Computed values

LDA predicts that cubic silver oxide has a cell volume per atom of 16.7 Å3/atom. As measured, Ag2O (Pn-3m) has a volume of 17.50 Å³/atom (diffraction). MS2 predicts that Ga₂AlP₃ (space group Cc) (remark: doubtful: it includes the strain energy of another functional's geometry) has an energy relative to the Imm2 ordering of 0.032 meV atom⁻¹. r2SCAN+D3(BJ) predicts that a sheet of Zn2NBr (remark: doubtful) has an electron affinity of 3.45 eV. SCAN gives Sn₅MgO₆ (space group P4mm) ((001) in-plane biaxial strain of +2.25%, no out-of-plane cell relaxation) a m_h* (harmonic average over directions) of 1.450 m₀. PW91 predicts that Al₄Ga₃Sb₅As₂ (space group R3m) has a ΔE_f of -0.24 eV/atom. rev-vdW-DF2 predicts that MoNI (space group P-6m2) (at p = 1.5 GPa) has an a-axis length of 3.148 Å, a unit-cell parameter c of 11.27 Å, a density of 8.135 g/cm^3, a mean nearest-neighbor separation of 2.447 Å and an average N-site bond length (3 nearest neighbors) of 2.129 Å. RPBE gives Ir₅B₄ (space group P6₃/mmc) (remark: doubtful: it includes the strain energy of another functional's geometry) a ΔE_f of -0.17 eV/atom. AM05 gives Pb₂SSe (space group R-3m) a cell volume per atom of 27.3 Å3/atom. PBE+D3(BJ) gives Al₈Se₅S₃ (space group P3m1) a m_h* (harmonic average over directions) of 0.499 m₀, a polycrystalline shear modulus in the Voigt-Reuss-Hill approximation of 19.25 GPa, an E_VRH of 48.06 GPa, an elastic stiffness coefficient c11 of 99.40 GPa and an elastic stiffness coefficient c12 of 26.83 GPa. PBE+U gives CrFeNb2O8 (space group Imm2) a ΔE_f of -2.60 eV/atom. PBE gives FePtB₂ (space group Imma) (at the lattice parameters of FeNiB₂) an electronic DOS in a window of about ±0.2 eV centered on the Fermi energy of 0.488 states/eV per atom, a spin polarization near E_F of -35.18 % and a maximum site-projected spin moment of 0.519 Bohr magnetons. SevenNet-0 (machine-learned potential) predicts that K5LiF6 (space group P-3m1) has a cell volume per atom of 17.7 Å3/atom. PBEsol predicts that TaVSe₅ (space group I4mm) (at p = 4 GPa) has a cell volume per atom of 32.8 Å3/atom. MS2 predicts that a freestanding sheet of InBiPBr (both in-plane lattice constants changed by +2%) has a strain energy of 4.341 meV atom⁻¹ and an average in-plane stress σ_2D (+ tensile, − compressive) of 1.095 N/m. PBE gives bcc iron a net magnetic moment μ of 2.17 μ_B/atom. In the lab, Fe (Im-3m) shows a saturation moment per atom of 2.22 μB (ground state). PBE+rVV10L gives ZrSn₂S₆ (space group P-3m1) an electron band mass of 0.61 m₀.